DFT results

Within HSE06+D3(BJ), C10H8Br2Cl2P2Pt (P-1) is found to have a ΔEf of -0.1 eV/atom. TiIn2AlO6 (R3) (-1% biaxial strain in the (0001) plane) was studied in MACE-MPA-0 (machine-learned potential), where its energy relative to the unstrained structure equals 2.295 meV atom⁻¹ and its mean in-plane normal stress in the tension-positive convention equals -3.303 GPa. GaSCl (Amm2) (-0.75% biaxial strain in the (001) plane) was studied in r2SCAN+D4, where its cell volume per atom equals 26 Å^3/atom. Within DFT (PBEsol), Be3 S2 Te2 Zn1 (P3m1) (remark: without LO-TO splitting) is found to have a top zone-centre optical mode of 603 cm-1. 2H-WSe2 (P63/mmc) (+1.12% shear strain between [11-20] and [1-100]) was studied in r2SCAN+rVV10, where its theoretical E_gap equals 1.1 eV. In the lab, unstrained WSe2 (2H, P63/mmc) shows a band gap of 1.2 eV. Within SCAN, Ni2 O6 Sn1 Zr1 (R3) (ferromagnetic (0001) sheets with alternating magnetization) is found to have a net magnetic moment μ of 0.0 μB per atom. Within r2SCAN meta-GGA, P1 Si1 Ta1 (P4/nmm) is found to have a lattice parameter a of 3.426 Å, a lattice constant c of 7.715 Å, a calculated density of 8.800 g/cm³ and an avg. NN distance rNN of 2.552 Å. Ga1 In4 N5 (I-4) (-1.2% biaxial strain parallel to (001)) was studied in HSE12, where its theoretical E_gap equals 1.3 eV. In experiments on Ga0.2In0.8N (alloy, P63mc), the band gap is 0.98 eV (film, 10 K, photoluminescence). Cu5 Mo1 (Cmmm) was studied in BLYP (remark: doubtful: it includes the strain energy of another functional's geometry), where its ΔEf equals 0.3 eV/atom. Within r2SCAN meta-GGA, Ag1 Br5 Mg2 (Cmcm) is found to have a cell volume per atom of 28 Å^3/atom. Within r2SCAN meta-GGA, Ge1 Si1 (Cm) is found to have an avg. NN distance at the Ge site (4 neighbors) of 2.418 Å. Nb10 Ta1 (C2/m) was studied in r2SCAN meta-GGA, where its cell volume per atom equals 18 Å^3/atom.